DFT results

hexagonal graphite (carbon), biaxial ε_∥ = -0.5%, (0001) plane
functional: optB88-vdW
energy relative to the unstrained cell: 1.655 meV/atom
mean in-plane stress, positive in tension: -6.210 GPa

tetragonal PbVO3
functional: r2SCAN meta-GGA
largest spin moment on one atom: 1.007 μB

NiO (nickel monoxide) (space group R-3m, No. 166)
functional: SevenNet-l3i5 (machine-learned potential)
shear modulus (Hill average): 81.65 GPa
Young's modulus (Hill average): 209.1 GPa
Poisson's ratio (Hill average): 0.281
longitudinal speed of sound in a polycrystal: 6.378 km/s
transverse speed of sound in a polycrystal: 3.521 km/s
elastic Debye temperature: 553.1 K
expt.: shear modulus = 90.77 GPa (298 K, Voigt-Reuss-Hill average of measured pseudocubic elastic constants), Young's modulus = 231.9 GPa (single crystal, 298 K, Voigt-Reuss-Hill average of measured pseudocubic elastic constants), Poisson's ratio = 0.28 (single crystal, 298 K, Voigt-Reuss-Hill average of measured pseudocubic elastic constants), longitudinal speed of sound = 6.58 km/s (trigonal, single crystal, 296 K, Hill average from single-crystal constants, ultrasonic pulse), transverse speed of sound = 3.614 km/s (trigonal, single crystal, 300 K, Hill average from single-crystal constants, ultrasonic pulse), Debye temperature = 579.2 K (trigonal, single crystal, 296 K, from elastic constants, ultrasonic pulse)

ordered In0.5Ga0.5P0.5As0.5 (space group Cm, No. 8)
functional: PET-MAD-S 1.6 (machine-learned potential)
volume: 24.2 Å³/atom

ordered GaTe0.75S0.25 (space group P3m1, No. 156), biaxial ε_∥ = -3%, (0001) plane
functional: PBE0@PBE
calculated band gap: 1.78 eV

Cd4Hg2SSe5 (space group P3m1, No. 156), biaxial ε_∥ = -0.8%, (11-20) plane
functional: GGA-PBE
energy relative to the unstrained cell: 0.791 meV/atom
mean in-plane stress, positive in tension: -0.494 GPa

barium titanium tin oxide (Ba2TiSnO6) (space group P4/mmm, No. 123), at p = 3 GPa
functional: GGA-PBE
volume: 13.5 Å³/atom

scheelite-type NaO4I, at p = 3 GPa
functional: GGA-PBE
remark: without LO-TO splitting
top optical phonon: 807 cm-1
expt.: NaO4I (I41/a) at ambient pressure: highest zone-centre phonon = 847.3 cm⁻¹ (powder, 293 K, Raman)

ordered PbHf0.5Ti0.5O3 (space group Pmm2, No. 25)
functional: HSE06 hybrid DFT
calculated band gap: 3.51 eV

intermetallic Al5Co3 (space group Im-3m, No. 229)
functional: r2SCAN+rVV10
density of states within about 0.2 eV of the Fermi level: 0.303 states/eV per atom
spin polarisation near the Fermi level: -10.29 %
largest spin moment on one atom: 0.744 μB

GdGaO3 (space group C2/m)
functional: HSE06 hybrid DFT
net moment: 1.40 μB/atom

Hg6S5Se (space group P3m1, No. 156)
functional: PBE+D3(BJ)
volume: 26.5 Å³/atom

ordered ZnGe0.5Si0.5N2 (space group Pc, No. 7), biaxial ε_∥ = +1%, (100) plane
functional: HSE06@PBE
calculated band gap: 3.81 eV

IrPt5GeSi5 (space group Pm, No. 6)
functional: PET-OMat-S (machine-learned potential)
bulk modulus: 175 GPa

ordered Hf0.5Ti0.5Si0.5Ge0.5 (space group Pmm2, No. 25)
functional: GGA-PBE
lattice constant a: 3.810 Å
lattice constant b: 7.506 Å
lattice constant c: 4.756 Å
density: 7.987 g/cm³
mean distance to the nearest neighbour: 2.645 Å
shortest distance from Hf to its first shell of neighbours: 2.742 Å

Pb2TeS (space group P4/mmm), at 1 GPa
functional: GGA-PBEsol
volume: 29.3 Å³/atom